CaCl2-type SnO2 by HSE → volume per atom 12.1 A^3/atom [observed: SnO2 (P42/mnm): volume = 11.97 Å³/atom (diffraction)]
LaIrAs (I41md), -4.5% uniaxial strain along [100], other dimensions held by r²SCAN (remark: doubtful: the average over energy may be far from the value at the Fermi level itself, and can even change the other way) → N(E) within ~0.2 eV of EF 0.517 states/eV per atom
AlB2-type CrB2 by r²SCAN → magnetization M 0.67 Bohr magnetons per atom
GeBiSbSe4 (Pm), Pm order with 56% unlike pairs by r2SCAN+rVV10 → ΔHf -0.28 eV/atom
MgTi2O4 (magnesium titanium oxide) (Cmcm), -3% biaxial strain in the (001) plane by r²SCAN → longest center-to-vertex distance in the Mg coordination polyhedron 2.148 Å, strain perpendicular to the (001) plane 2.180 %
MgSiN2 (Cm), on the lattice of MgGeN2 by TASK (remark: doubtful) → direction-averaged hole mass mh (harmonic mean) 1.519 m_0
LiSrHfNbO6 (F-43m) by GGA-PBEsol → volume per atom 13.0 A^3/atom
NbW2Ge2Si4 (Fmm2), -2.25% uniaxial strain along [010], other dimensions held by PET-OMat-S (machine-learned potential) → strain energy 9.738 meV per atom, uniaxial stress (tension positive) -9.848 GPa
VSe2 (vanadium selenide) (P-3m1), spins alternating (10-10) planes by HSE06+D3(BJ) → calculated band gap 0.00 eV
Zr7Ni6 intermetallic (R-3m) by r²SCAN → density 7.699 g cm⁻³, average nearest-neighbour interatomic distance 2.659 Å, lattice parameter a 5.169 Å, lattice parameter c 27.70 Å, average first-shell bond length around the Zr site 2.991 Å
WPt3S8 (tungsten platinum sulfide) (C2/m) by rev-vdW-DF2 → volume per atom 18.7 A^3/atom
TaAg5 intermetallic (C2/m) by GGA-PBEsol → calculated band gap 0.00 eV
ScCu3O6 (scandium copper oxide) (Cmmm) by GGA-PBEsol → ΔHf -1.25 eV/atom
Fe3Pt12Cu intermetallic (P4/mmm) by PBEsol+DMFT (remark: not the ground state) → largest screened d-shell local moment in the paramagnetic phase 2.929 Bohr magnetons, largest equal-time local magnetic moment of any d shell 3.070 Bohr magnetons
ordered Hf0.5Zr0.5Ga (C2), -4.5% biaxial strain in the (100) plane by SevenNet-0 (machine-learned potential) → strain energy 42.05 meV per atom, average of the two in-plane principal stresses (tension taken as positive) -8.444 GPa
CaMgSb (calcium magnesium antimonide) (I4/mmm) by BEEF-vdW → N(E) within ~0.2 eV of EF 0.232 states/eV per atom
Hf2TiRu (P4/mmm) by TM → ΔHf -0.34 eV/atom
ScPd6Ge2 (scandium palladium germanide) (P-62m) by GGA-PBEsol (remark: without LO-TO splitting) → highest phonon wavenumber at q = 0 (without LO–TO splitting) 272 cm-1
LuHI2 (P6_3/mmc) by HSE06+BSE → refractive index n at 589 nm with electron-hole interaction 2.592
Sr2LaSnO (P4/mmm) by GGA-PBEsol → C33 120.7 GPa, C44 38.66 GPa, Voigt-Reuss-Hill Poisson ratio ν_VRH 0.228, longitudinal wave velocity of the polycrystalline aggregate 4.345 km/s, aggregate shear-wave velocity VS 2.579 km/s, Debye temperature derived from elastic moduli 288.3 K
Zr3GeP (Cmcm) by HSE → ΔHf -1.10 eV/atom
PbSnMgSe3 (lead tin magnesium selenide) (P2_1/m) by SevenNet-0 (machine-learned potential) → incompressibility 24 GPa
AgCuAlInTe4 (I-4) by HSE → volume per atom 30.7 A^3/atom
LaNi4Ag intermetallic (F-43m) by GGA-PBEsol → Voigt-Reuss-Hill Poisson ratio ν_VRH 0.334, longitudinal wave velocity of the polycrystalline aggregate 4.773 km/s, aggregate shear-wave velocity VS 2.384 km/s, Debye temperature derived from elastic moduli 327.6 K